{"formula": "NaTmS2 (sodium thulium sulfide)", "sg": "R-3m", "xc": "PBEsol", "total magnetic moment per atom [Bohr magnetons per atom]": 0.5}
{"formula": "Co-Cu-Ni-Ag compound Co2Cu2NiAg", "sg": "Amm2", "case": "superlattice with 1/1 periodicity", "xc": "vdW-DF-cx", "total magnetic moment per atom [Bohr magnetons per atom]": 0.6}
{"formula": "L12 TmAl3", "xc": "HSE06", "total magnetic moment per atom [Bohr magnetons per atom]": 0.3}
{"formula": "Ta-Co compound TaCo", "sg": "Pm-3m", "xc": "PBEsol", "remark": "not the ground state", "total magnetic moment per atom [Bohr magnetons per atom]": 0.8}
{"formula": "AuMnS2", "sg": "P2/c", "xc": "LDA", "total magnetic moment per atom [Bohr magnetons per atom]": 0.5}
{"formula": "Ta-V-Fe-Ru compound Ta4V2FeRu", "sg": "P4/mmm", "case": "superlattice with 1/1 periodicity", "xc": "TASK", "total magnetic moment per atom [Bohr magnetons per atom]": 0.1}
{"formula": "Ti2Co3Ir3", "sg": "R-3m", "case": "2 + 2 superlattice", "xc": "SOGGA", "total magnetic moment per atom [Bohr magnetons per atom]": 0.2}
{"formula": "WFePt2", "sg": "P4/mmm", "xc": "mBEEF", "total magnetic moment per atom [Bohr magnetons per atom]": 0.9}
{"formula": "Ta-Fe-Ni compound Ta3FeNi", "sg": "Cmme", "case": "superlattice with 2/2 periodicity", "xc": "r2SCAN", "total magnetic moment per atom [Bohr magnetons per atom]": 0.3}
{"formula": "DyCuOTe", "sg": "P4/nmm", "xc": "HSE06", "total magnetic moment per atom [Bohr magnetons per atom]": 1.2}
{"formula": "Hf-Pt-Co compound HfPtCo4", "sg": "F-43m", "xc": "SCAN+rVV10", "total magnetic moment per atom [Bohr magnetons per atom]": 1.1}
{"formula": "Fe2KSe2 (iron potassium selenide)", "sg": "I4/mmm", "xc": "HSE06", "total magnetic moment per atom [Bohr magnetons per atom]": 1.4}
{"formula": "TaFe2Pt", "sg": "P4/mmm", "xc": "LDA", "total magnetic moment per atom [Bohr magnetons per atom]": 0.6}
{"formula": "VTe2", "sg": "P-3m1", "xc": "HSE06", "total magnetic moment per atom [Bohr magnetons per atom]": 0.5}
{"formula": "Co-Ni-Fe-Cu compound CoNiFeCu", "sg": "Pmm2", "case": "superlattice with 1/1 periodicity", "xc": "LDA", "total magnetic moment per atom [Bohr magnetons per atom]": 1.1}
{"formula": "Pt-Co-Ni-Al compound Pt2CoNi2Al3", "sg": "R3m", "xc": "HSE06", "total magnetic moment per atom [Bohr magnetons per atom]": 0.3}
{"formula": "FeCo2Ir2ZnGa2", "sg": "P4mm", "case": "superlattice with 1/1 periodicity", "xc": "HSE06", "total magnetic moment per atom [Bohr magnetons per atom]": 0.7}
{"formula": "MnZnMo2O8 (manganese zinc molybdenum oxide)", "sg": "P2", "case": "superlattice with 1/1 periodicity", "xc": "AK13", "total magnetic moment per atom [Bohr magnetons per atom]": 0.4}
{"formula": "Rb2MnBr2Cl2", "sg": "I4/mmm", "case": "1 + 1 superlattice", "xc": "PBEsol+SOC", "remark": "not the ground state", "total magnetic moment per atom [Bohr magnetons per atom]": 0.7}
{"formula": "MnFeNi4GaSi", "sg": "P4/mmm", "case": "superlattice with 3/3 periodicity", "xc": "PBEsol", "total magnetic moment per atom [Bohr magnetons per atom]": 0.9}
{"formula": "Zr-Fe compound Zr2Fe7", "sg": "C2/m", "xc": "r2SCAN", "total magnetic moment per atom [Bohr magnetons per atom]": 1.7}
{"formula": "Cu3Au-type PtNi3", "xc": "PBEsol", "total magnetic moment per atom [Bohr magnetons per atom]": 0.6, "experimental value": "saturation moment per atom = 0.415 μB (Cu3Au type, 0 K, ordered state)"}
{"formula": "Fe-Co-Pd-Pt compound Fe3CoPdPt", "sg": "P2/m", "case": "superlattice with 2/2 periodicity", "xc": "r2SCAN", "total magnetic moment per atom [Bohr magnetons per atom]": 1.9}
{"formula": "TiCo2Si", "sg": "Fm-3m", "xc": "PBEsol", "total magnetic moment per atom [Bohr magnetons per atom]": 0.5, "experimental value": "saturation moment per atom = 0.49 μB (L2_1 Heusler, 5 K, SQUID magnetometry)"}
{"formula": "LaCmBr3Cl3", "sg": "P-6", "case": "superlattice with 1/1 periodicity", "xc": "HSE06", "total magnetic moment per atom [Bohr magnetons per atom]": 0.9}
{"formula": "Gd-Sc-Cu compound GdScCu4", "sg": "Pmma", "case": "superlattice with 1/1 periodicity", "xc": "MS-PBEl", "total magnetic moment per atom [Bohr magnetons per atom]": 1.2}
{"formula": "Mn-Mo-Ir compound MnMoIr6", "sg": "P-6m2", "case": "superlattice with 1/1 periodicity", "xc": "MS2", "total magnetic moment per atom [Bohr magnetons per atom]": 0.3}
{"formula": "TiNi4", "sg": "R-3m", "xc": "PBEsol", "total magnetic moment per atom [Bohr magnetons per atom]": 0.2}
{"formula": "Mn-Cu-Zn-Al compound MnCu4ZnAl2", "sg": "P4/mmm", "xc": "PBEsol", "total magnetic moment per atom [Bohr magnetons per atom]": 0.4}
{"formula": "AgFeCl3I", "sg": "P1", "xc": "r2SCAN", "total magnetic moment per atom [Bohr magnetons per atom]": 0.8}
{"formula": "CoSi (cobalt monosilicide)", "sg": "Pmmn", "xc": "r2SCAN", "total magnetic moment per atom [Bohr magnetons per atom]": 0.3}
{"formula": "MnCrS4 (manganese chromium sulfide)", "sg": "P-6m2", "case": "superlattice with 1/1 periodicity", "xc": "rev-vdW-DF2+SOC", "total magnetic moment per atom [Bohr magnetons per atom]": 0.2}